First-principles data

Formula & Symmetry & Method & Electron-phonon resistivity at 300 K [μΩ-cm] & experiment \\
\hline
TaW & Pm-3m & PBEsol with spin–orbit coupling & 6.1 & - \\
tetragonal GeMgRh₄Zn₂ & P4/mmm & r2SCAN meta-GGA & 4.4 & - \\
cubic Al₂La₅Ru₃ & I2₁3 & r2SCAN meta-GGA & 200.0 & - \\
B19 IrW & Pmma & PBEsol with spin–orbit coupling & 13.0 & - \\
orthorhombic Ni₂SiSr & Pmmn & r2SCAN meta-GGA & 11.0 & - \\
tetragonal CdZr₂ & I4/mmm & r2SCAN meta-GGA & 39.0 & - \\
orthorhombic C₂GaZr₄ & Cmcm & r2SCAN meta-GGA & 38.0 & - \\
L12 In₃Y & - & r2SCAN meta-GGA & 13.0 & resistivity 8 μΩ cm (single crystal, 295 K, four-wire resistance) \\